DFT results

Within GGA-PBEsol, tetragonal AlMn3 [I4/mmm] (biaxial ε_∥ = +1%, (001) plane) is found to have a strain along the (001) plane normal of -1.688 %. rhombohedral ordered Ge0.25Si0.75 [R3m] (+2% biaxial strain in (0001), no Poisson relaxation) was studied in GGA-PBE, where its ΔE vs. the undeformed cell equals 10.60 meV per atom and its average in-plane stress (σ_xx + σ_yy)/2 (tensile > 0) equals 3.833 GPa. MnCu4Al5 [Imma] was studied in GGA-PBE, where its net magnetic moment μ equals 0.23 μB/atom. ZrNbN2 [P4/mmm] (+3.6% biaxial strain in the (001) plane, other dimensions held) was studied in MACE-MPA-0 (machine-learned potential), where its ΔE vs. the undeformed cell equals 54.30 meV per atom and its average in-plane stress (σ_xx + σ_yy)/2 (tensile > 0) equals 18.31 GPa. monoclinic V2CoSe4 [C2/m] (-1% uniaxial deformation along [100]) was studied in GGA-PBEsol, where its cell volume per atom equals 16.0 Å3/atom. Within LAK, hexagonal RuMnAs [P-62m] (biaxial ε_∥ = +3%, (0001) plane) is found to have a net magnetic moment μ of 1.56 μB/atom. In experiments on unstrained RuMnAs (Fe2P type, P-62m), the saturation moment per atom is 1.3 μB. Within MACE-MPA-0 (machine-learned potential), HfCrN2 [P-3m1] is found to have a formation energy from the elements of -0.86 eV/atom. Within GGA-PBE, trigonal Al2ScInN4 [P3m1] (+2% biaxial strain in (10-10), no Poisson relaxation) is found to have a m_h* (harmonic average over directions) of 0.765 m₀, a ΔE vs. the undeformed cell of 10.88 meV per atom and an average in-plane stress (σ_xx + σ_yy)/2 (tensile > 0) of 6.666 GPa. Within HSE06@PBE, a freestanding sheet of In6TeSe3S2 is found to have a calculated min. direct gap of 2.429 eV. Within WC, L12 Pt3Pd is found to have a cell volume per atom of 14.9 Å3/atom. beta-tridymite SiO2 [P63/mmc] was studied in AM05, where its cell volume per atom equals 17.2 Å3/atom. In experiments on it, the volume is 15.23 Å³/atom (diffraction). cubic Cd3Ni [Pm-3m] was studied in r²SCAN, where its density of electronic states g(E) within roughly 0.2 eV on either side of the Fermi level equals 0.399 states/eV per atom, its mean magnitude of the group velocity on the Fermi surface equals 9.281 10⁵ m/s, its polycrystalline shear modulus in the Voigt-Reuss-Hill approximation equals 28.73 GPa, its Hill-averaged Young's modulus equals 78.10 GPa, its c11 equals 112.3 GPa and its c12 equals 82.34 GPa. tetragonal Ru2NbTi [P4/mmm] (in the unit cell of TiMoRu2) was studied in GGA-PBEsol, where its density of electronic states g(E) within roughly 0.2 eV on either side of the Fermi level equals 0.816 states/eV per atom and its mean magnitude of the group velocity on the Fermi surface equals 4.043 10⁵ m/s. Within r²SCAN, tetragonal BaNa2NCl [P4/mmm] is found to have a density of electronic states g(E) within roughly 0.2 eV on either side of the Fermi level of 0.178 states/eV per atom. rock-salt HfN [Fm-3m] was studied in TPSS, where its density of electronic states g(E) within roughly 0.2 eV on either side of the Fermi level equals 0.306 states/eV per atom, its mean magnitude of the group velocity on the Fermi surface equals 10.85 10⁵ m/s, its polycrystalline shear modulus in the Voigt-Reuss-Hill approximation equals 159.2 GPa, its Hill-averaged Young's modulus equals 401.7 GPa, its c11 equals 621.2 GPa and its c12 equals 110.1 GPa. Measurements on it find a shear modulus of 141 GPa (isotropic average), a Young's modulus of 420 GPa (ceramic, 298 K, 5% porosity), a C11 of 679 GPa (rock salt) and a C12 of 119 GPa (295 K, neutron scattering). Within DFT-LDA, hexagonal FeBaO3 [P63/mmc] is found to have a net magnetic moment μ of 0.40 μB/atom. As measured, FeBaO3 (cubic perovskite, Pm-3m) has a saturation moment per atom of 0.7 μB (powder, in a saturating field, magnetisation). chalcopyrite AlCuS2 was studied in GLLB-SC, where its electron band mass equals 0.24 m₀. Measurements on it find an electron mass of 0.12 m_e (single crystal, exciton reflectivity analysis). monoclinic ordered Hf0.5Ti0.5Te2 [Pc] was studied in PET-MAD-S 1.6 (machine-learned potential) (remark: without LO-TO splitting), where its maximum zone-center phonon frequency (no LO-TO splitting) equals 216 cm⁻¹. LaScAl2O6 [I-42m] was studied in MACE-MPA-0+D3(BJ) (machine-learned potential), where its cell volume per atom equals 10.2 Å3/atom. Within SevenNet-l3i5 (machine-learned potential), InGaSe3 [R-3c] (remark: without LO-TO splitting) is found to have a maximum zone-center phonon frequency (no LO-TO splitting) of 221 cm⁻¹. Cd2SeTe [P4/mmm] (at 1.5 GPa) was studied in r²SCAN, where its cell length a equals 4.138 Å, its cell parameter along the c axis equals 5.861 Å, its density equals 7.138 g/cc and its average nearest-neighbor distance equals 2.926 Å. Within GGA-PBEsol, orthorhombic Nb2O5 [Pmm2] (biaxial ε_∥ = +0.5%, (010) plane) is found to have a m_h* (harmonic average over directions) of 1.876 m₀, a ΔE vs. the undeformed cell of 0.763 meV per atom and an average in-plane stress (σ_xx + σ_yy)/2 (tensile > 0) of 2.367 GPa. Within GGA-PBE, tetragonal ordered Hf0.5Zr0.5O2 [P-4m2] (biaxial ε_∥ = +1.6%, (110) plane) is found to have a cell volume per atom of 11.7 Å3/atom. orthorhombic Al4P2AsSb [Pmm2] was studied in r²SCAN (remark: without LO-TO splitting), where its maximum zone-center phonon frequency (no LO-TO splitting) equals 404 cm⁻¹.